{"formula": "YAuGeS3", "sg": "Cmcm", "xc": "r²SCAN shifted to the HSE06 gap", "refractive index at 589 nm (along a)": 3.61, "refractive index at 589 nm (along b)": 3.98, "refractive index at 589 nm (along c)": 4.05}
{"formula": "zinc metavanadate (ZnV₂O₆)", "sg": "Pbcn, #60", "xc": "r2SCAN", "bulk modulus [GPa]": 161, "experiment": "ZnV2O6 (monoclinic ambient phase, C2/m): bulk modulus 129 GPa (300 K, high-pressure synchrotron powder XRD)"}
{"formula": "MgSi₁₆O₃₂", "sg": "P2/m, #10", "xc": "r2SCAN", "bulk over shear modulus": 0.93, "longitudinal sound speed [km/s]": 4.92, "transverse sound speed [km/s]": 3.27, "mean sound speed [km/s]": 3.58, "Debye temperature [K]": 415, "minimum lattice thermal conductivity [W/(m K)]": 0.97}
{"formula": "Zn₂Ni₆Zr₃", "sg": "Im3̄m, #229", "xc": "r2SCAN", "theoretical band gap [eV]": 0.0}
{"formula": "BaAg3Ge", "sg": "I4mm", "xc": "r2SCAN", "mean Bader charge (Ba) [e]": 1.31, "mean Bader charge (Ag) [e]": -0.31, "mean Bader charge (Ge) [e]": -0.37}
{"formula": "ZnMg₂Sc₂", "sg": "I4/mmm, #139", "xc": "r2SCAN", "field gradient Vzz (Sc) [×10²¹ V/m²]": 0.66, "field gradient's asymmetry (Sc)": 0.00, "quadrupole coupling size (Sc) [MHz]": 3.53, "highest NQR line (Sc) [MHz]": 0.757, "field gradient Vzz (Mg) [×10²¹ V/m²]": -0.08, "field gradient's asymmetry (Mg)": 0.00}
{"formula": "ordered Cs₀.₅K₀.₅NaS", "sg": "P4mm, #99", "xc": "r²SCAN+rVV10", "nearest neighbours (Na–S) [Å]": 2.80, "nearest neighbours (Cs–S) [Å]": 3.37, "nearest neighbours (K–S) [Å]": 3.46}
{"formula": "SnRhBaGe₂", "sg": "I4mm, #107", "xc": "r2SCAN", "nearest neighbours (Rh–Ge) [Å]": 2.51, "nearest neighbours (Rh–Sn) [Å]": 2.66, "nearest neighbours (Ba–Sn) [Å]": 3.46}
{"formula": "SnZrS₃", "sg": "Pnma, #62", "xc": "r²SCAN+rVV10", "elastic constant (C44) [GPa]": 16.6, "elastic constant (C55) [GPa]": 20.4, "elastic constant (C66) [GPa]": 30.6}
{"formula": "YRuCuSi2", "sg": "I-4m2", "xc": "r2SCAN", "plasma frequency [eV]": 3.71, "rms Fermi velocity [×10⁵ m/s]": 4.48, "resistivity times mean free path [×10⁻¹⁶ Ω m²]": 17.3, "lowest plasma frequency [eV]": 3.57, "highest plasma frequency [eV]": 3.99, "resistivity times mean free path along best axis [×10⁻¹⁶ Ω m²]": 16.9}
{"formula": "AgTbSe₂", "sg": "I4₁md, #109", "xc": "r2SCAN", "density [g/cm³]": 7.09, "experiment": "AgTbSe2 (tetragonal, AgYbS2 type, I41md): density 7.17 g/cm³ (X-ray)"}
{"formula": "Ti₈C₃ON₄", "sg": "R3̄m, #166", "xc": "r2SCAN", "absorption of a small sphere in water (400 to 700 nm) [μm²/μm³]": 24, "absorption of a small sphere in water (700 to 1350 nm) [μm²/μm³]": 7.0}
{"formula": "PtRhSrSi₂", "sg": "I4̄m2, #119", "xc": "r2SCAN", "reflectance (450 nm) [%]": 38, "reflectance (550 nm) [%]": 41, "reflectance (633 nm) [%]": 53, "reflectance (650 nm) [%]": 56}
{"formula": "PtRhLa₂", "sg": "Amm2, #38", "xc": "r2SCAN", "field gradient Vzz (Rh) [×10²¹ V/m²]": 2.89, "field gradient's asymmetry (Rh)": 0.56}
{"formula": "GaCu₅", "sg": "R32, #155", "xc": "r2SCAN", "electrons per atom (filled shells, Cu 3d)": 9.8, "band centre from the Fermi level (filled shells, Cu 3d) [eV]": -3.26, "electrons per atom (filled shells, Ga 4s)": 1.3, "band centre from the Fermi level (filled shells, Ga 4s) [eV]": -7.43, "electrons per atom (filled shells, Ga 4p)": 3.0, "band centre from the Fermi level (filled shells, Ga 4p) [eV]": -4.12}
{"formula": "Ir₃Te₂Se₄", "sg": "C2/m, #12", "xc": "r2SCAN", "interband ε2 (0.5 eV)": 24, "interband ε2 (0.75 eV)": 7.6, "interband ε2 (1 eV)": 13, "interband ε2 (1.25 eV)": 14, "interband ε2 (1.5 eV)": 13, "interband ε2 (2 eV)": 18}
{"formula": "Al₂BaSe₄", "sg": "I4/m, #87", "xc": "r²SCAN + spin-orbit coupling", "valence spin splitting [meV]": 0.00, "valence spin splitting coefficient α [eV Å]": 0.00, "conduction spin splitting [meV]": 0.00, "conduction spin splitting coefficient α [eV Å]": 0.00}
{"formula": "C₂₄H₂₈N₂O₆", "sg": "P1̄, #2", "xc": "HSE06", "theoretical band gap [eV]": 3.6}
{"formula": "Bi₂Rb₄O₅", "sg": "Cm, #8", "xc": "r2SCAN", "mean Bader basin volume (Rb) [Å³]": 27.4, "mean Bader basin volume (Bi) [Å³]": 31.4, "mean Bader basin volume (O) [Å³]": 19.7}
{"formula": "SnZn₅Ag₆", "sg": "P2/m, #10", "xc": "r2SCAN", "interband ε2 (0.5 eV)": 97, "interband ε2 (0.75 eV)": 61, "interband ε2 (1 eV)": 41, "interband ε2 (1.25 eV)": 31, "interband ε2 (1.5 eV)": 24, "interband ε2 (2 eV)": 15}
{"formula": "C14H15ClO2S", "sg": "P-1", "xc": "r²SCAN+rVV10", "volume [Å³/atom]": 9}
{"formula": "ZnK₃Cl₅", "sg": "I4/mcm, #140", "xc": "r²SCAN+rVV10 shifted to the HSE06 gap", "refractive index at 589 nm (across c)": 1.65, "refractive index at 589 nm (along c)": 1.66}
{"formula": "Rb2TeCl2F4", "sg": "I4/mmm", "xc": "r²SCAN+rVV10", "field gradient Vzz (Cl) [×10²¹ V/m²]": 12.7, "field gradient's asymmetry (Cl)": 0.00, "quadrupole coupling size (Cl) [MHz]": 25.0, "highest NQR line (Cl) [MHz]": 12.5, "field gradient Vzz (F) [×10²¹ V/m²]": 8.88, "field gradient's asymmetry (F)": 0.07}
{"formula": "SnSrSe₃", "sg": "P2₁/c, #14", "xc": "r²SCAN+rVV10", "electrons per atom (filled shells, Sn 5s)": 1.3, "band centre from the valence band top (filled shells, Sn 5s) [eV]": -7.65, "electrons per atom (filled shells, Sn 5p)": 2.1, "electrons per atom (filled shells, Se 4p)": 4.8, "band centre from the valence band top (filled shells, Se 4p) [eV]": -1.87}